DFT results

Rh4Ni in I4/m, at 10 GPa | LDA | calculated VBM–CBM gap: 0.0 eV
WC-type ZrS | LDA | calculated VBM–CBM gap: 0.0 eV [expt.: ZrS (NaCl type, Fm-3m): band gap = 0 eV (a metal, no gap)]
rhombohedral LaYS2 in R3m | HSE | calculated VBM–CBM gap: 0.0 eV
trigonal Pb4Sn2SeTe5 in P3m1 | r²SCAN | calculated VBM–CBM gap: 0.7 eV
orthorhombic GaAl4PAs4 in Imm2, under an applied pressure of 1.5 GPa | rMS-RPBEl | calculated VBM–CBM gap: 1.7 eV
CaCu3B in P4mm, on the lattice of CaPd3B | HSE | calculated VBM–CBM gap: 0.0 eV
rhombohedral BeZn3TeS3 in R3m | HSE | calculated VBM–CBM gap: 2.5 eV
trigonal Te4As3PI4 in P3m1, ε_[1-100] = +2.4%, uniaxial | HSE06+D3(BJ) | calculated VBM–CBM gap: 1.3 eV
orthorhombic NaLi2Sb in Amm2 | r²SCAN | calculated VBM–CBM gap: 0.8 eV
InAl2N3 in I-4m2 | DD-r2SCANH | calculated VBM–CBM gap: 3.4 eV
K2ScInO4 in P2/m | GW (G0W0 from HSE06) | calculated VBM–CBM gap: 5.2 eV
tetragonal ZnZr2Ti in P4/mmm | OFR2 | calculated VBM–CBM gap: 0.0 eV
Mg3RhCu2 in P-3m1 | HISS | calculated VBM–CBM gap: 0.0 eV
CaP in C2/m, on the lattice of BaP | r²SCAN (remark: doubtful) | calculated VBM–CBM gap: 0.2 eV
chalcopyrite MgSiP2, +2% [110] uniaxial strain, lateral dimensions fixed | r2SCAN+D3(BJ) | calculated VBM–CBM gap: 1.6 eV [expt.: unstrained MgSiP2 (chalcopyrite, I-42d): band gap = 2.34 eV (UV-vis-NIR transmittance)]
orthorhombic IrPtAl2 in Pmmm | HSE | calculated VBM–CBM gap: 0.0 eV
cubic WIrTiAl in F-43m, cell parameters taken from NbIrTiAl | GGA-PBEsol | calculated VBM–CBM gap: 0.0 eV
rhombohedral KRhSe2 in R3m | HSE | calculated VBM–CBM gap: 1.8 eV
tetragonal ZnAg in I4_1/amd | HSE | calculated VBM–CBM gap: 0.0 eV [expt.: ZnAg (phase not stated): band gap = 0 eV (metallic, no gap)]
monoclinic InSbSeTe2 in C2/m, cell parameters taken from BiSbSeTe2 | rVV10 (remark: doubtful: the gap is so narrow that the bands may be crossed or inverted) | calculated VBM–CBM gap: 0.0 eV
orthorhombic InAl3P2Sb2 in Cmm2 | mBJ | calculated VBM–CBM gap: 1.1 eV
monoclinic Ba2N2Te in C2/m | HSE | calculated VBM–CBM gap: 0.0 eV
tetragonal Cs2GeF2Cl4 in I4/mmm, under biaxial strain of +2% in the (001) plane | DD-PBE0 | calculated VBM–CBM gap: 6.9 eV
rhombohedral Sc2InAlN4 in R-3m | HSE | calculated VBM–CBM gap: 2.5 eV
monoclinic SnSeS4 in P2/m | BEEF-vdW | calculated VBM–CBM gap: 1.2 eV
tetragonal Cu2ZnI4 in I-42m, ε_[100] = +2%, uniaxial | DD-RSH-CAM | calculated VBM–CBM gap: 4.2 eV [expt.: Cu2ZnI4 (I-42m): band gap = 3.1 eV (film, optical absorption)]
H2InCl5 in P1, on the lattice of H2GaCl5 | GW (G0W0 from r2SCAN) | calculated VBM–CBM gap: 6.5 eV
trigonal Te in P3_121, under an applied pressure of 2 GPa | HSE | calculated VBM–CBM gap: 0.5 eV [expt.: Te (P3121) at ambient pressure: band gap = 0.33 eV (298 K)]
cubic NbSb in P2_13 | HISS | calculated VBM–CBM gap: 0.0 eV
tetragonal Ir2CuZn5 in I4/mmm | SG4 | calculated VBM–CBM gap: 0.0 eV
W4Mo in C2/m | PBEsol+DMFT | calculated VBM–CBM gap: 0.0 eV
rhombohedral NaLi2As in R3m | HSE | calculated VBM–CBM gap: 1.0 eV